DFT results

- trigonal ordered CuCNSe0.5S0.5 (P3m1, #156), superlattice with 1/1 periodicity: WC (remark: doubtful: it includes the strain energy of another functional's geometry) E_form 0.26 eV/atom
- Fe2Pt3Ni (P4/mmm): PET-OMat-S (machine-learned potential) c44 104.1 GPa, Hill-averaged Poisson ratio 0.289, aggregate compressional wave velocity VP 4.324 km s⁻¹, polycrystalline transverse sound velocity 2.356 km s⁻¹, Debye temperature derived from elastic moduli 326.5 K
- orthorhombic InCuTe2 (Pmn21, #31): HSE calculated VBM–CBM gap 0.34 eV; vs lab value: InCuTe2 (chalcopyrite, I-42d): band gap 0.95 eV (298 K)
- trigonal Hf6Ge2N (P-31m, #162): PET-MAD-S 1.6 (machine-learned potential) E_form -0.50 eV/atom
- Nb2Te2S (C2/m): GGA-PBEsol density of states N(E) averaged over approximately EF ± 0.4 eV 0.384 states/eV per atom
- orthorhombic InTi2Hf2 (Pmmm, #47), superlattice with 1/1 periodicity: GGA-PBEsol density of states N(E) averaged over approximately EF ± 0.4 eV 1.246 states/eV per atom
- monoclinic ordered Cs0.5Rb0.5Mg0.5Cd0.5Sb (Pm, #6), superlattice with 2/2 periodicity: GGA-PBEsol E_form -0.50 eV/atom
- tetragonal InAuGeSe4 (I-4, #82): MS0 (remark: doubtful: it includes the strain energy of another functional's geometry) E_form -0.28 eV/atom
- tetragonal Pd4YCaSi2P2 (P4mm, #99), superlattice with 1/1 periodicity: r²SCAN calculated VBM–CBM gap 0.00 eV
- trigonal AlTiNa2Te4 (P-3m1, #164), superlattice with 1/1 periodicity: DFT-LDA density of states N(E) averaged over approximately EF ± 0.4 eV 0.434 states/eV per atom, spin polarization near the Fermi level 43.42 %, maximum atom-resolved spin moment 0.711 Bohr magnetons
- tetragonal SnPb5Se6 (P4/mmm, #123): r²SCAN E_form -0.63 eV/atom
- ceria (CeO2) (Fm-3m): PET-OMat-S (machine-learned potential) K0 174 GPa; vs lab value: bulk modulus 202 GPa (cubic fluorite, high-pressure powder XRD)
- YS2 (Immm): HSE calculated VBM–CBM gap 2.17 eV
- Nb2Pd (I4/mcm): r²SCAN E_form -0.08 eV/atom
- tetragonal PdVTa (P4mm, #99), superlattice with 1/1 periodicity: AM05 calculated VBM–CBM gap 0.00 eV
- rhombohedral NbS2 (R-3m, #166): PBEsol+DMFT highest long-lived on-site d-electron moment in the paramagnetic (PM) phase 0.175 Bohr magnetons, instantaneous d-shell moment (maximum over sites) 1.675 Bohr magnetons, mass enhancement factor 1.114
- monoclinic ordered Zr2Te0.25Se0.5S0.25 (Cm, #8), superlattice with 1/1 periodicity: r²SCAN density of states N(E) averaged over approximately EF ± 0.4 eV 0.524 states/eV per atom
- trigonal MnSeS (P3m1, #156), superlattice with 3/3 periodicity: mBEEF density of states N(E) averaged over approximately EF ± 0.4 eV 0.234 states/eV per atom, spin polarization near the Fermi level 64.56 %, maximum atom-resolved spin moment 3.349 Bohr magnetons
- Nb6GaPt (Pm-3): GGA-PBEsol volume 16.8 A^3/atom
- tetragonal W2TiTa (P4/mmm, #123), superlattice with 1/1 periodicity: r²SCAN E_form 0.01 eV/atom
- Gd2Ni2SnGe (P-6m2), 1 + 1 superlattice: r²SCAN (remark: doubtful: it includes the strain energy of another functional's geometry) E_form -0.63 eV/atom
- monoclinic Co4Ir (C2/m, #12): r²SCAN density of states N(E) averaged over approximately EF ± 0.4 eV 0.931 states/eV per atom, spin polarization near the Fermi level -56.25 %, maximum atom-resolved spin moment 1.906 Bohr magnetons
- InGaPSb (P2221): HSE calculated VBM–CBM gap 0.50 eV
- TaTiCo2Pt2Al2 (P2/m), 2 + 2 superlattice: EAM (force field) K0 169 GPa